When CrSi$_2$ (space group Fddd) is calculated with r2SCAN shifted to the HSE06 gap, the refractive index at 589 nm (along a) is 5.85, the refractive index at 589 nm (along b) is 4.71 and the refractive index at 589 nm (along c) is 4.75. Measurements on CrSi2 (P6222) find a refractive index of 5.3 (film, optical constants measured by Bost and Mahan) and a refractive index of 2.702 (at 590.4 nm, polycrystalline film). When PuKSe$_4$ (space group P4/nbm) is calculated with r2SCAN+rVV10 shifted to the HSE06 gap, the refractive index at 589 nm (across c) is 2.91 and the refractive index at 589 nm (along c) is 2.35. When La2FeN3 (space group Immm) is calculated with r2SCAN shifted to the HSE06 gap, the refractive index at 589 nm (along a) is 2.74, the refractive index at 589 nm (along b) is 5.31 and the refractive index at 589 nm (along c) is 4.35. We ran r2SCAN+rVV10 shifted to the HSE06 gap on C2H3CuN4 (space group P21/c) and found that its refractive index at 589 nm (nearly perpendicular to the bc plane) is 1.71, its refractive index at 589 nm (at 8° from c) is 2.00 and its refractive index at 589 nm (along b) is 2.01. We ran r2SCAN shifted to the HSE06 gap on LiCe2ScS5 (space group Cmc21) and found that its refractive index at 589 nm (along a) is 2.63, its refractive index at 589 nm (along b) is 2.75 and its refractive index at 589 nm (along c) is 2.57. We ran r2SCAN+rVV10 shifted to the HSE06 gap on ZrS3 (space group P21/m) and found that its refractive index at 589 nm (perpendicular to the ab plane) is 2.78, its refractive index at 589 nm (along a) is 3.02 and its refractive index at 589 nm (along b) is 3.16. When TlRb$_3$O$_3$ (space group P2$_1$/c) is calculated with r2SCAN shifted to the HSE06 gap, the refractive index at 589 nm (at 42° from c) is 1.86, the refractive index at 589 nm (at 45° from a) is 1.94 and the refractive index at 589 nm (along b) is 1.95. When CrMg$_{14}$CaO$_{16}$ (space group Pmmm) is calculated with r2SCAN+U shifted to the HSE06 gap, the refractive index at 589 nm (along a) is 1.82, the refractive index at 589 nm (along b) is 1.74 and the refractive index at 589 nm (along c) is 1.74. We ran r2SCAN+rVV10 shifted to the HSE06 gap on PaO2I (space group Cmcm) and found that its refractive index at 589 nm (along a) is 2.15, its refractive index at 589 nm (along b) is 2.44 and its refractive index at 589 nm (along c) is 2.48. We ran r2SCAN+rVV10 shifted to the HSE06 gap on C$_5$H$_{12}$Cl$_2$N$_4$OZn (space group P$\bar{1}$) and found that its refractive index at 589 nm (at 25° from a) is 1.57, its refractive index at 589 nm (at 37° from c) is 1.72 and its refractive index at 589 nm (at 32° from b) is 1.74. We ran r2SCAN shifted to the HSE06 gap on Nb$_2$CaS$_4$ (space group Pbcm) and found that its refractive index at 589 nm (along a) is 5.25, its refractive index at 589 nm (along b) is 3.13 and its refractive index at 589 nm (along c) is 5.07. When CaEuCN$_2$Cl$_2$ (space group Cm) is calculated with r2SCAN shifted to the HSE06 gap, the refractive index at 589 nm (at 25° from c) is 1.76, the refractive index at 589 nm (along b) is 1.79 and the refractive index at 589 nm (at 17° from a) is 2.01. We ran r2SCAN+U shifted to the HSE06 gap on Ni$_2$CuSrF$_8$ (space group Cmmm) and found that its refractive index at 589 nm (along a) is 1.51, its refractive index at 589 nm (along b) is 1.45 and its refractive index at 589 nm (along c) is 1.51. When RbSbH$_2$Br$_8$ (space group P$\bar{1}$) is calculated with r2SCAN+rVV10 shifted to the HSE06 gap, the refractive index at 589 nm (at 24° from c) is 2.00, the refractive index at 589 nm (at 39° from a) is 2.17 and the refractive index at 589 nm (at 46° from b) is 2.26. When Ta$_3$TeI$_4$Br$_3$ (space group P3m1) is calculated with r2SCAN+rVV10 shifted to the HSE06 gap, the refractive index at 589 nm (across c) is 2.82 and the refractive index at 589 nm (along c) is 3.08. When ThCuFrS$_3$ (space group Cmcm) is calculated with r2SCAN+rVV10 shifted to the HSE06 gap, the refractive index at 589 nm (along a) is 2.48, the refractive index at 589 nm (along b) is 2.25 and the refractive index at 589 nm (along c) is 2.50. When Ca$_2$SrI$_6$ (space group C2/m) is calculated with r2SCAN+rVV10 shifted to the HSE06 gap, the refractive index at 589 nm (at 38° from c) is 1.94, the refractive index at 589 nm (along b) is 1.96 and the refractive index at 589 nm (at 48° from a) is 1.96. We ran r2SCAN shifted to the HSE06 gap on SrSn(AsO4)2 (space group C2/m) and found that its refractive index at 589 nm (nearly perpendicular to the bc plane) is 1.73, its refractive index at 589 nm (along b) is 1.74 and its refractive index at 589 nm (at 5° from c) is 1.80. When Re$_2$SrBa$_2$N$_6$ (space group C2/m) is calculated with r2SCAN shifted to the HSE06 gap, the refractive index at 589 nm (at 10° from c) is 2.19, the refractive index at 589 nm (along b) is 2.48 and the refractive index at 589 nm (at 22° from a) is 2.49. When MoZnMg$_2$O$_6$ (space group R3) is calculated with r2SCAN shifted to the HSE06 gap, the refractive index at 589 nm (across c) is 2.24 and the refractive index at 589 nm (along c) is 2.05. When ZnHgBr$_4$ (space group I4$_1$/a) is calculated with r2SCAN+rVV10 shifted to the HSE06 gap, the refractive index at 589 nm (across c) is 2.10 and the refractive index at 589 nm (along c) is 2.09. We ran r2SCAN+rVV10 shifted to the HSE06 gap on TbRbS$_2$ (space group R$\bar{3}$m) and found that its refractive index at 589 nm (across c) is 2.28 and its refractive index at 589 nm (along c) is 2.17. We ran r2SCAN+rVV10 shifted to the HSE06 gap on CrN$_4$H$_{10}$S$_2$O$_8$ (space group P$\bar{1}$) and found that its refractive index at 589 nm (at 21° from c) is 1.60, its refractive index at 589 nm (at 31° from b) is 1.61 and its refractive index at 589 nm (at 25° from a) is 1.62. We ran r2SCAN+U shifted to the HSE06 gap on V$_3$RbFr$_2$F$_{12}$ (space group R$\bar{3}$) and found that its refractive index at 589 nm (across c) is 1.55 and its refractive index at 589 nm (along c) is 1.58.